Sr2PtN2 [I4/mmm] was studied in r2SCAN, where its me* in the ab plane equals 4.6 m_e and its electron effective mass along the c axis equals 0.80 m_e.

Within r2SCAN, FeNiAl12 [Amm2, orthorhombic] is found to have a Weiss temperature θW of 0.16 K.

Within r2SCAN, ThPdIn [P-62m, hexagonal] is found to have an imaginary dielectric function ε2 (interband only) at 0.5 eV of 33, an imaginary dielectric function ε2 (interband only) at 0.75 eV of 35, an imaginary dielectric function ε2 (interband only) at 1 eV of 40, an imaginary dielectric function ε2 (interband only) at 1.25 eV of 38, an imaginary dielectric function ε2 (interband only) at 1.5 eV of 30 and an imaginary dielectric function ε2 (interband only) at 2 eV of 27.

C6H8FeKN3O10 [P2/c, monoclinic] was studied in r²SCAN+U+rVV10, where its cell volume per atom equals 10 Å³ per atom. Experiment gives it a volume of 10.66 Å³/atom (110 K, diffraction).

Ba5Sr3 [Pmm2, orthorhombic] was studied in r2SCAN, where its formation energy per atom equals -0.1 eV atom⁻¹.

K2USe3 [C2/m, monoclinic] was studied in r²SCAN+rVV10, where its N(EF) equals 0.16 per eV per atom.

Within r2SCAN, Ti2VPtC [P4/mmm, tetragonal] is found to have a net spin moment of 0.0 μB per atom.

Within r2SCAN, Ba2InRhO6 [Fm-3m, cubic] is found to have a wavelength of the reflectance dip of 490 nm and a reflectance at the dip of 13 %.

Within HSE06, Ba3SrO4 [Pm-3m, cubic] is found to have a calculated minimum vertical gap between the valence and conduction bands of 3.46 eV, a calculated band gap including spin-orbit coupling of 3.36 eV and a calculated direct band gap with SOC of 3.36 eV.

LiAuGa2S4 [I-4, tetragonal] was studied in r2SCAN, where its cell volume per atom equals 21 Å³ per atom.

Within r2SCAN, La2AgAu4Ge3 [P-4m2, tetragonal] is found to have a cell volume per atom of 21 Å³ per atom.

C2H7AgN6O [P21/c, monoclinic] was studied in r²SCAN+rVV10 shifted to the HSE06 gap, where its direct optical absorption onset E_onset at 1 μm⁻¹ equals 4.52 eV, its calculated energy difference ΔE (absorption onset minus band gap) equals 0.00 eV, its direct optical absorption onset E_onset at 10 μm⁻¹ equals 4.83 eV, its coefficient of direct absorption for 589 nm light equals 0.00 per μm and its maximum theoretical PV efficiency for a 0.5-micrometer-thick absorber (direct absorption only) equals 0.0 %.